Co2MoSi3 (P-4m2) was studied in DFT (r2SCAN), where its volumetric mass density equals 6.182 g/cc, its average nearest-neighbor distance ⟨dNN⟩ equals 2.349 Å, its cell length a equals 3.836 Å, its unit-cell parameter c equals 5.440 Å and its mean distance between the molybdenum site and the 4 closest atoms equals 2.343 Å.
Within hybrid DFT (HSE06), CLi₂N₂ (R3̄m) is found to have a calculated minimum direct energy gap of 5.568 eV.
NbSi₂Ti (Amm2) was studied in DFT (PBEsol), where its electron-phonon resistivity at 300 K equals 24.7 uOhm cm.
Within DFT (PBEsol), CLu₃Mg (Pm3̄m) is found to have a cell volume per atom of 22.0 Å^3/atom.
LuO₄W (Cmmm) was studied in DFT (PBEsol), where its volumetric mass density equals 9.411 g/cc, its average nearest-neighbor distance ⟨dNN⟩ equals 1.988 Å, its cell length a equals 6.723 Å, its cell parameter along the b axis equals 6.842 Å, its unit-cell parameter c equals 3.244 Å and its mean distance between the lutetium site and the 6 closest atoms equals 2.192 Å.
Within B1WC, GeO₄Zn₂ (I4̄2m) is found to have a calculated E_gap of 3.69 eV. In the lab, GeO4Zn2 (R-3) shows a band gap of 4.9 eV (300 K).
Within DFT (PBEsol), Cu₂Ta (I4/mmm) is found to have a single-crystal elastic constant C13 of 167.6 GPa, a single-crystal elastic constant C33 of 204.2 GPa, a single-crystal elastic constant C44 of 116.1 GPa, an isotropically averaged Drude plasma energy of 7.292 eV, a free-carrier plasma energy in the ab plane of 7.826 eV and a c-axis Drude plasma frequency of 6.085 eV.
Ag₂AlY (P6₃/mmc) (keeping the YPd₂Al lattice) was studied in DFT (PBEsol), where its density of states N(E) averaged over approximately EF ± 0.2 eV equals 0.568 states/eV per atom.
Mg2Cd2Se3Te (Cm) was studied in DFT (PBEsol) (remark: without LO-TO splitting), where its ω_max(Γ) equals 248 cm-1.
Within DFT (r2SCAN), Al₂MgSe₄ (I4̄) (remark: doubtful) is found to have a harmonic average of the effective mass of holes over crystal directions of 1.239 m₀.
Within hybrid DFT (HSE06), Ag₃Mo (Pmmm) (remark: without LO-TO splitting) is found to have an ω_max(Γ) of 202 cm-1.
Within DFT (PBEsol), CuMg₂Pt₃ (P3̄m1) is found to have a bulk modulus of 161 GPa.
AuLaO₂S (P2₁) was studied in hybrid DFT (HSE06), where its calculated E_gap equals 2.25 eV.
CdKSb (P6₃/mmc) was studied in DFT (PBEsol), where its single-crystal elastic constant C44 equals 11.23 GPa, its Hill-averaged Poisson ratio equals 0.224, its longitudinal sound speed in the polycrystalline material equals 3.184 km/s, its aggregate shear-wave velocity VS equals 1.898 km/s and its θD from the mean sound velocity equals 194.4 K. As measured, CdKSb (tetragonal, P4/nmm) has a longitudinal speed of sound of 2.688 km/s (ceramic, 300 K, ultrasonic echometer) and a transverse speed of sound of 1.565 km/s (ceramic, 300 K, ultrasonic echometer).
Within SevenNet-0 (machine-learned potential), W2VSi2 (P4/mbm) is found to have a bulk modulus of 184 GPa.
Within hybrid DFT (HSE06), AsO₄Rb₃ (P6₃) (remark: doubtful) is found to have a harmonic average of the effective mass of holes over crystal directions of 7.490 m₀.
InLiO₂ (I4̄2d) was studied in DFT (r2SCAN), where its volumetric mass density equals 4.971 g/cc, its average nearest-neighbor distance ⟨dNN⟩ equals 2.013 Å, its cell length a equals 4.599 Å, its unit-cell parameter c equals 9.714 Å and its mean distance between the indium site and the 4 closest atoms equals 2.064 Å.
TlTaF6 (R-3m) was studied in DFT (r2SCAN), where its calculated E_gap equals 5.45 eV.
Within hybrid DFT (HSE06), Ga4AlBN6 (R3) (at 4 GPa) is found to have a calculated E_gap of 4.23 eV.
Within HSE12s, A15 AuTa₃ (Pm3̄n) (uniaxial strain ∥ [001]: +0.5%) (remark: without LO-TO splitting) is found to have an ω_max(Γ) of 253 cm-1.
Pb5C4Ge (I-4m2) was studied in DFT (r2SCAN), where its cell length a equals 3.844 Å, its unit-cell parameter c equals 28.65 Å, its volumetric mass density equals 9.075 g/cc, its average nearest-neighbor distance ⟨dNN⟩ equals 2.360 Å, its shortest C nearest-neighbour distance equals 2.316 Å and its longest C–X distance (X = first-shell neighbor) equals 2.341 Å.
Al₆CuIr (P4/mmm) was studied in hybrid DFT (HSE06), where its density of states N(E) averaged over approximately EF ± 0.2 eV equals 0.317 states/eV per atom.
Ag₂AuTi (I4/mmm) was studied in PBEsol+DMFT, where its largest local d moment surviving at long times in the paramagnet equals 0.701 μB, its largest instantaneous d-shell magnetic moment equals 1.792 μB and its quasi-particle mass in units of the bare band mass equals 1.590.
CoNb₃ (Pm3̄n) was studied in DFT (r2SCAN) (remark: doubtful: a missing or small moment may come from starting with too little spin, or none), where its density of states N(E) averaged over approximately EF ± 0.2 eV equals 0.750 states/eV per atom.
GeMg₂O₈SnZn₂ (C2/m) was studied in DFT (r2SCAN), where its cell volume per atom equals 10.9 Å^3/atom.
Bi₅Ga₄In (I4̄m2) was studied in r²SCAN+SOC, where its ΔHf equals -0.01 eV atom⁻¹.
Within DFT (PBEsol), BaF₅Y (P4/mmm) ((001) plane strained biaxially by -1.5%) is found to have a calculated E_gap of 6.56 eV.
HSnTi₃ (Pm3̄m) was studied in DFT-LDA, where its ΔHf equals -0.53 eV atom⁻¹.
Within DFT (r2SCAN), NiPd₅Ta₄ (Cmmm) is found to have a density of states N(E) averaged over approximately EF ± 0.2 eV of 0.655 states/eV per atom.
AgF₆GaRb (C2) was studied in DFT (PBEsol), where its lowest q = 0 optical phonon frequency ν_opt (minus sign if imaginary) equals 47.10 cm-1.
MgHfSiO5 (Cc) was studied in HSE06+BSE, where its Eb (lowest direct exciton) equals 0.857 eV, its lowest dipole-allowed exciton energy equals 5.494 eV and its 589 nm refractive index with excitonic contributions included equals 1.885.
Within DFT (r2SCAN), LiNbOsPb (F4̄3m) is found to have a volumetric mass density of 12.49 g/cc, an average nearest-neighbor distance ⟨dNN⟩ of 2.779 Å, a cell length a of 6.418 Å and a mean distance between the lead site and the 8 closest atoms of 2.779 Å.